[r2SCAN] CdCsF6Hg (space group C2/m): net magnetic moment μ = 0.00 μB/atom
[r2SCAN] MnSc6Zn5 (space group Immm): net magnetic moment μ = 0.24 μB/atom
[r²SCAN+U] CaNiO4Rh (space group C2/c): net magnetic moment μ = 0.14 μB/atom
[r²SCAN+U] As2CoCu2O8 (space group P-1): net magnetic moment μ = 0.00 μB/atom
[r²SCAN+U] Sr3TiMoO7 (space group Imm2): net magnetic moment μ = 0.00 μB/atom
[r2SCAN] Ba2CuRh2 (space group Immm): net magnetic moment μ = 0.00 μB/atom
[r2SCAN] Fe3Pt2 (space group P4/mmm): net magnetic moment μ = 2.00 μB/atom
[r²SCAN+U+rVV10] Cl6RbRhV (space group P312): net magnetic moment μ = 0.33 μB/atom
[r²SCAN+rVV10] Na5Te5U (space group C2/m): net magnetic moment μ = 0.00 μB/atom
[r2SCAN] Co6NbTa6 (space group R-3m): net magnetic moment μ = 0.09 μB/atom
[r2SCAN] AmCuS2 (space group P21/c): net magnetic moment μ = 1.50 μB/atom
[r²SCAN+rVV10] CrGeOS (space group R3m): net magnetic moment μ = 0.00 μB/atom
[r²SCAN+U+rVV10] CoF12O4S2Sb2 (space group P-1): net magnetic moment μ = 0.14 μB/atom
[r²SCAN+U] Ba2CuAlF9 (space group P21): net magnetic moment μ = 0.08 μB/atom
[r²SCAN+rVV10] Cl15MnZr6 (space group Im-3m): net magnetic moment μ = 0.09 μB/atom
[r2SCAN] CoNi3Ti8 (space group P4/mmm): net magnetic moment μ = 0.00 μB/atom
[r2SCAN] PuNi3-type GdFe3 (space group R-3m): net magnetic moment μ = 0.15 μB/atom [lab value: saturation moment per atom = 0.4025 μB (2 K, SQUID magnetometry)]
[r2SCAN] MgSc2Ti (space group P4/mmm): net magnetic moment μ = 0.00 μB/atom
[r2SCAN] IrNbTi2 (space group Ama2): net magnetic moment μ = 0.00 μB/atom
[r²SCAN+rVV10] NaS6Sb2U (space group R3): net magnetic moment μ = 0.10 μB/atom
[r²SCAN+U] Br4F2K2U (space group C2/m): net magnetic moment μ = 0.22 μB/atom
[r²SCAN+U] Ba3Np2O7 (space group I4/mmm): net magnetic moment μ = 0.00 μB/atom
[r²SCAN+U] Ca2O11P3V (space group P21/c): net magnetic moment μ = 0.12 μB/atom
[r2SCAN] Cr4O2SSe (space group Pm): net magnetic moment μ = 0.00 μB/atom